Computed values

HSE06 predicts that SrAsH (P21/m) (-0.8% biaxial strain in the (010) plane) has a computed energy gap of 1.21 eV.

vdW-DF2 gives Sc2In2S (R-3m) a heat of formation of -0.89 eV per atom.

PBEsol+SOC gives Fe2Ge (P63/mmc) a near-Fermi-level density of states (DOS, window half-width ≈ 0.2 eV) of 0.980 states/eV per atom, a largest local magnetic moment (spin contribution) of 2.249 μB and a maximum absolute site-resolved orbital moment m_orb of 0.049 μB.

PBEsol predicts that CaZnHg₄Se₄Te₂ (Cm, no. 8) (at a pressure of 4 GPa) (remark: without LO-TO splitting) has a maximum zone-center phonon frequency (no LO-TO splitting) of 250 cm^-1.

AM05 predicts that C54 TiSi₂ has a cell volume per atom of 13.7 Å³/atom. In experiments on it, the volume is 14.14 Å³/atom (diffraction).

LDA (VWN) gives Zn3Sc2Os (P4/mmm) (on the lattice of Mg3Sc2Os) a near-Fermi-level density of states (DOS, window half-width ≈ 0.2 eV) of 0.429 states/eV per atom.

HISS gives Ir₂CuAl₄ (R3̄m, no. 166) a computed energy gap of 0.00 eV.

MACE-MPA-0 (machine-learned potential) gives SrO₂ (Immm, no. 71) an energy relative to the C2/c phase of -6.96 meV atom⁻¹.

PBEsol gives Cs₂Mg₂PAs (P4mm, no. 99) a cell volume per atom of 29.0 Å³/atom.

r²SCAN gives Ca₃S₂Se (P3̄m1, no. 164) an average electron effective mass of 0.42 m_e.

LDA gives TiMnAu₄ (C2/m, no. 12) (remark: doubtful: it includes the strain energy of another functional's geometry) a heat of formation of -0.16 eV per atom.

r²SCAN gives CdZn₂HgSeTe₃ (Cm, no. 8) ((001) biaxial strain, ε∥ = +2%, ε⊥ = 0) a lowest q = 0 optical phonon frequency ν_opt (minus sign if imaginary) of 23.31 cm^-1.

vdW-DF-cx gives Ti₂WMoS₂Se₆ (Pmm2, no. 25) a near-Fermi-level density of states (DOS, window half-width ≈ 0.4 eV) of 0.564 states/eV per atom.

LDA predicts that Sr₂PdZn (R3m, no. 160) has a near-Fermi-level density of states (DOS, window half-width ≈ 0.2 eV) of 0.609 states/eV per atom and an average vF of 4.694 10⁵ m/s.

PET-OMat-S (machine-learned potential) gives Hf₃Al₂B₄ (R32, no. 155) (remark: doubtful: the cell and its end members may not have kept one structure) an E_mix (ref. HfB₂ and HfAl₂, both P6/mmm) of 269.3 meV atom⁻¹.

HSE06 gives NaCl-type ScP a near-Fermi-level density of states (DOS, window half-width ≈ 0.4 eV) of 0.058 states/eV per atom.

HSE06 predicts that VMoGe₄ (C2/m, no. 12) has a near-Fermi-level density of states (DOS, window half-width ≈ 0.2 eV) of 0.311 states/eV per atom.

PBEsol+SOC gives VSn (P6/mmm, no. 191) a near-Fermi-level density of states (DOS, window half-width ≈ 0.2 eV) of 0.874 states/eV per atom.

HSE06 gives In2Al2AsSb3 (Pmm2) a computed min. direct gap of 0.974 eV.

r2SCAN-L predicts that Ta₂ZrN₃ (P6̄2c, no. 190) has a computed energy gap of 0.00 eV.

PBEsol predicts that In₄NSb₃ (Amm2, no. 38) has a lowest q = 0 optical phonon frequency ν_opt (minus sign if imaginary) of 26.24 cm^-1.

PBEsol predicts that HgZnS2 (Cm) (remark: without LO-TO splitting) has a maximum zone-center phonon frequency (no LO-TO splitting) of 321 cm^-1.

r²SCAN gives Li2PtS2 (Cmc21) a cell volume per atom of 16.5 Å³/atom.

SG4 predicts that Sr₄Au₄BiSb₃ (P4̄3m, no. 215) has a heat of formation of -0.70 eV per atom.